Compound & Space group & Case & experiment & Method & Remark & Result \\
\hline
rhombohedral CaYPS & R3m, rhombohedral & - & - & PET-OMAD-S (machine-learned potential) & - & minimum optical phonon frequency ω_min at the Γ point (imaginary modes negative) 146.3 1/cm \\
rhombohedral Cd4SSeTe2 & R3m, rhombohedral & - & - & B3LYP+SOC & - & calculated band gap 0.8 eV \\
orthorhombic silicon carbide & Pnnm, orthorhombic & - & SiC (3C (zinc blende), F-43m): highest zone-centre phonon = 797.5 cm⁻¹ (292 K, FTIR reflectance) & PBEsol & without LO-TO splitting & highest phonon wavenumber at q = 0 (without LO–TO splitting) 944 1/cm \\
cubic BaSc2Mg & Fm-3m, cubic & - & - & LDA+SOC & - & atomic volume 26 Å^3/atom \\
rhombohedral Mo2Cr3Fe & R-3m, rhombohedral & - & - & SCAN & - & near-Fermi-level density of states (DOS, window half-width ≈ 0.2 eV) 1.294 states/eV per atom \\
monoclinic Sn3Si3Ge2 & Cm, monoclinic & - & - & LDA & - & atomic volume 25 Å^3/atom \\
orthorhombic TiCuZnGa & Pmmm, orthorhombic & - & - & PBEsol & - & Poisson's ratio (Hill) 0.302; longitudinal wave speed c_L in a polycrystal 5.315 km s⁻¹; polycrystalline shear wave velocity 2.831 km s⁻¹; Debye temperature derived from elastic moduli 391.6 K \\
monoclinic Pb3S2I2 & C2/m, monoclinic & - & - & rev-vdW-DF2 & - & atomic volume 34 Å^3/atom \\
cubic Ti3Sb & Pm-3n, cubic & - & volume = 17.76 Å³/atom (diffraction) & r2SCAN & - & atomic volume 18 Å^3/atom \\
tetragonal Cu4ZnGe2 & P4/mmm, tetragonal & - & - & PBEsol & - & ΔE_f 0.1 eV/atom \\
trigonal Ga7AlN5As3 & P3m1, trigonal & -4.5% biaxial strain in the (0001) plane & - & HSEsol & - & near-Fermi-level density of states (DOS, window half-width ≈ 0.4 eV) 0.060 states/eV per atom; strain energy E_s 56.60 meV atom⁻¹; avg. in-plane stress (+ = tension) -14.76 GPa \\
orthorhombic In4GaP4Sb & Imm2, orthorhombic & at 3 GPa & - & evGW0@r2SCAN & - & calculated band gap 1.1 eV \\